- SiWZr (space group P$\bar{6}$2m): DFT (r2SCAN) N(E) within ~0.4 eV of E$_{F}$ 0.796 states/eV per atom
- S$_{2}$W (space group P6$_{3}$/mmc), Ga at the W position (GaW), 25% Ga doping: PBE+D3(BJ) (remark: doubtful) calculated largest E$_{g}$ near the Fermi energy 0.539 eV [experiment: undoped S2W (P63/mmc): band gap = 1.4 eV (indirect, bulk)]
- ThCr2Si2-type As$_{2}$BaRu$_{2}$, Ge at the As position (GeAs), 1 in every 10 substituted: PET-OMAD-S (machine-learned potential) substitution energy E$_{sub}$ 0.5 eV
- Mg$_{3}$O$_{12}$Si$_{4}$Zn (space group C2): DFT-PBEsol formation enthalpy -2.8 eV/atom
- CoIr (space group P6$_{3}$/mmc), (10$\bar{1}$0) surface plane, 6.9 Å thick: DFT-PBE (remark: not the ground state) spin polarization ratio near the Fermi energy -22.32 %, largest atomic spin magnetic moment 1.836 μB
- AgGaTe2 (space group I-42d): SevenNet-l3i5 (machine-learned potential) elastic stiffness c44 17.08 GPa, polycrystalline Poisson's ratio ν (Hill average) 0.349, aggregate compressional wave velocity V$_{P}$ 3.125 km/s, polycrystalline shear wave velocity 1.505 km/s, Debye temperature from elastic constants 159.1 K [experiment: longitudinal speed of sound = 2.99 km/s, Debye temperature = 212 K (chalcopyrite)]
- β-Sn (space group I4$_{1}$/amd), (100) surface plane, 5.9 Å thick: DFT-PBE E$_{vac}$ − E$_{F}$ 3.9 eV [experiment: work function = 4.4 eV ((100) face)]
- C54 Ge$_{2}$Ti (space group Fddd), (001) surface plane, 4.4 Å thick: DFT-PBE N(E) within ~0.2 eV of E$_{F}$ 0.623 states/eV per atom
- ordered Mg0.5Zn0.5O (space group Amm2), substitutional boron impurity at the zinc site (site 3 of 3), 1/6 substitution: PBEsol+D3(BJ) (remark: doubtful: it includes the strain energy of another functional's geometry) substitution energy E$_{sub}$ 2.3 eV
- PtSi$_{2}$Zr (space group Pmma), neutral vacant Pt site (VPt), 32-atom simulation cell: DFT (LDA) N(E) within ~0.4 eV of E$_{F}$ 0.508 states/eV per atom
- AlGeNa$_{3}$Se (space group Ima2), (010) surface plane, 13.8 Å thick: DFT-PBEsol E$_{vac}$ − E$_{CBM}$ 2.2 eV
- CdSc$_{3}$ (space group P6$_{3}$/mmc), (0001) surface plane, 13.0 Å thick: WC calculated E$_{gap}$ 0.0 eV
- Ba$_{2}$BiSb$_{2}$ (space group Immm), (001) surface plane, 10.0 Å thick: MACE-MPA-0 (machine-learned potential) surface energy 0.5 J m⁻²
- MAX-phase AlNTi$_{2}$, neutral O at an interstitial site (O$_{i}$), 32-atom simulation cell, with respect to the elemental phases: DFT (r2SCAN) (remark: doubtful) ΔE$_{f}$ -3.8 eV
- AsGaInSb (space group P3m1), (11$\bar{2}$0) surface plane, 4.3 Å thick: AM05 calculated direct band gap 1.519 eV
- Ge$_{2}$S$_{5}$Sc$_{2}$, Hf at the Sc position (HfSc) in a sheet, 25% Hf doping: rev-vdW-DF2 (remark: doubtful) E$_{vac}$ − E$_{F}$ 5.7 eV
- L11 CuNi, (10$\bar{1}$0) surface plane, 3.6 Å thick: PET-OMat-S (machine-learned potential) surface energy 2.1 J m⁻²
- GeMoSi$_{5}$W$_{2}$ (space group P1), Pb at the Ge position (PbGe), 1 in every 4 substituted: MACE-MPA-0 (machine-learned potential) substitution energy E$_{sub}$ 3.3 eV
- InTe, (110)-oriented slab, thickness: approx. 11 Å: WC E$_{vac}$ − E$_{F}$ 4.5 eV
- ordered Ga$_{0.375}$Al$_{0.625}$N (space group P3m1): DFT-PBEsol unit-cell edge length a 3.138 angstrom, lattice constant c 20.26 angstrom
- AlMn$_{3}$ (space group Fm$\bar{3}$m): MACE-MPA-0 (machine-learned potential) (remark: not the ground state) atomic volume 12 Å^3/atom
- Cd$_{4}$SSe$_{4}$Zn (space group Cm): PET-OMAD-S (machine-learned potential) atomic volume 26 Å^3/atom
- Ga2AlP3, (010) film, about 12 Å thick ({110} on the underlying cubic axes), with As for the outermost P: DFT-PBE calculated E$_{gap}$ 1.1 eV
- Cu$_{3}$Sn (space group P6$_{3}$/mmc), (0001) surface plane, 6.4 Å thick: DFT (LDA) (remark: doubtful: it includes the strain energy of another functional's geometry) surface energy 1.3 J m⁻²
- CdPbTe$_{2}$ (space group R$\bar{3}$m), (11$\bar{2}$0) surface plane, 4.4 Å thick: DFT-PBEsol IP 4.9 eV
- ordered Sc$_{0.75}$In$_{0.25}$N (space group C2/m): DFT-PBE calculated E$_{gap}$ 1.0 eV
- MnAu4 (space group I4/m), (110) surface, 4.6 Å film: DFT-PBEsol (remark: doubtful: the result may have an error that comes from the set-up or the analysis) largest atomic spin magnetic moment 3.935 μB
- GaTe (space group R3m), ultrathin sheet, 1L: optB88-vdW E$_{vac}$ − E$_{CBM}$ 4.1 eV
- Cu2SnS3 (space group Cc): DFT (r2SCAN) (remark: doubtful: it includes the strain energy of another functional's geometry) formation enthalpy -0.4 eV/atom [experiment: formation enthalpy = -264 kJ/mol (from its formation enthalpy from sulphides)]
- GeMg$_{6}$SiSn (space group Imm2), (100) surface plane, 6.9 Å thick: PET-MAD-S 1.6 (machine-learned potential) surface energy 0.9 J m⁻²
- Sn2Ge3Se2Te3 (space group Cm), (010) surface, 4.2 Å film: DFT-PBE (remark: doubtful: it includes the strain energy of another functional's geometry) surface energy 0.1 J m⁻²
- C$_{4}$Hf$_{2}$WZr (space group C2/m): PET-MAD-S 1.6 (machine-learned potential) lowest ω$_{opt}$(Γ) (< 0 if imaginary) 80.67 1/cm